Computed values

rocksalt CaTe (Fm-3m, #225) was studied in DFT (PBEsol), where its V/N equals 31.2 A^3/atom. When it is measured, the volume is 31.93 Å³/atom (diffraction).